- hexagonal SrZnSi [P6_3/mmc]: hybrid DFT (HSE06) mean atomic volume 24.1 Å3/atom
- β-magnesium silicide, uniaxially strained by +1.2% along [001]: DFT (r2SCAN) strain energy 1.140 meV/atom, uniaxial stress (tension positive) 1.430 GPa
- trigonal Ga2BP3 [P3m1]: DFT (LDA) calculated band-gap energy 0.81 eV
- hexagonal Ti2Si [P6_3/mmc]: DFT (PBEsol) mean atomic volume 14.7 Å3/atom
- tetragonal KAg2SbSe4 [I-42m], biaxially strained by -1% in the (100) plane: DFT (PBEsol) lowest ω_opt(Γ) (< 0 if imaginary) -26.91 1/cm
- orthorhombic Ta2Al [Fmmm], using the Mo2Al cell parameters: DFT (PBEsol) electron-phonon interaction constant lambda 0.562, mean free path of electrons at 300 K 5.373 nm
- tetragonal NaBO2 (sodium metaborate) [I-42d]: DFT (r2SCAN) density 3.239 g/cc, mean nearest-neighbor separation 1.686 angstrom, lattice constant a 4.604 angstrom, lattice parameter c 6.367 angstrom, average of the 4 shortest interatomic distances from the Na site 2.269 angstrom [expt.: NaBO2 (hexagonal, R-3c): density 2.464 g/cm³]
- tetragonal BaYSe2F [P4/mmm], biaxially strained by -2% in the (001) plane: DFT (r2SCAN) lowest ω_opt(Γ) (< 0 if imaginary) 45.89 1/cm, ε∞ (isotropic average) 5.100, static refractive index n(0) averaged over directions 2.258, optical anisotropy Δn (ne − no) -0.322
- monoclinic CuAlGaS3Br [Cm], sheared by +3% between the [001] and [010] axes: HISS calculated band-gap energy 3.05 eV
- orthorhombic Cu2SnTe3 [Imm2]: DFT (r2SCAN) density 6.061 g/cc, mean nearest-neighbor separation 2.610 angstrom, lattice constant a 4.362 angstrom, lattice constant b 12.98 angstrom, lattice parameter c 6.082 angstrom, average of the 4 shortest interatomic distances from the Te site 2.659 angstrom [expt.: a = 4.274, b = 12.833 Å (powder XRD, on the paper's own axes); Cu2SnTe3 (phase not stated): density 6.31 g/cm³ (X-ray)]
- cubic CsBaHgSb [F-43m]: DFT (PBEsol) (remark: without LO-TO splitting) highest phonon wavenumber at q = 0 (without LO–TO splitting) 92 1/cm
- tetragonal BaYIn2 [P4/mmm]: DFT (PBEsol) formation energy from the elements -0.50 eV atom⁻¹